MnC10O2N8H8 (P-1): calculated and measured properties

Volume. Measurements give 11.47 Å³/atom (293 K, diffraction). Calculations give 10.63 Å³/atom with r2SCAN+rVV10.